Simulation summary

Crystal; Space group; Case; Method; Result; expt.
low-temperature orthorhombic La₂NiO₄; -; -; DFT (PBEsol); cell volume per atom 13 Å³/atom; volume = 13.39 Å³/atom (diffraction)
C₁₈H₁₂N₂Se₂; C2; -; HSE06+D3(BJ); "calculated lowest direct bandgap 3.629 eV; direction-averaged hole mass m_h (harmonic mean) 2.123 mₑ"; -
La₂SbSe; Fd3̄m; -; SevenNet-0 (machine-learned potential); heat of formation -1.7 eV atom⁻¹; -
V3Se2Te4; P3m1; -; PBEsol+SOC; calculated electronic band gap 0.0 eV; -
CsMg₃ZnPAs₂; Pmm2; -1% isotropic strain within the (010) plane; MACE-MPA-0+D3(BJ) (machine-learned potential); "E_strain 0.926 meV/atom; average in-plane stress (σ_xx + σ_yy)/2 (tensile > 0) -0.633 GPa"; -
rubidium lithium gold hydride (Rb₂LiAuH₆); I4/mmm; +0.5% uniaxial deformation along [100]; DFT (r2SCAN); "E_strain 0.004 meV/atom; axial stress under uniaxial loading (tensile positive) 0.132 GPa"; -
TaTi3Si4C8; R3m; at 4 GPa; PET-OMAD-S (machine-learned potential); cell volume per atom 12 Å³/atom; -
Hf₅MoRu₄ intermetallic; P4/mmm; -; HISS; calculated electronic band gap 0.0 eV; -
HfTi₂SiO₈; Pmmn; in the HfSn₂SiO₈ lattice; DFT (r2SCAN); median photon energy of the optical transitions 6.302 eV; -
manganese rhodium germanide (Mn₂Rh₃Ge); P6₃/mmc; in the Mn₂Co₃Ge lattice; HSE12s; net magnetization 1.5 μB/atom; -
C7H5Br2NO2; P-1; -3% uniaxial strain along [001]; r2SCAN+D3(BJ); distance from H to its farthest first-shell neighbor 1.088 angstrom; -
calcium titanium lead oxide (CaTiPb₂O₆); F4̄3m; -; HSE06+BSE; "power reflection coefficient at 589 nm 18.72 %; optical constant n at 589 nm 2.525"; -
CrPt₉Ag₂ intermetallic; P4/mmm; ferromagnetic order; DFT (PBEsol); "DOS within ~0.4 eV of E_F 1.044 states/eV per atom; degree of spin polarisation around E_F 17.27 %; maximum local spin moment 2.389 Bohr magnetons"; -
V2InO6; C2/m; +2.25% biaxial strain in the (001) plane; DFT (PBEsol); net magnetization 0.1 μB/atom; -
AgCuZnGeTe₄; I4̄; -1% isotropic strain within the (001) plane; DFT (PBEsol); cell volume per atom 28 Å³/atom; -
SnSeO; P3₁; -0.5% isotropic strain within the (0001) plane; B1WC; calculated electronic band gap 2.0 eV; -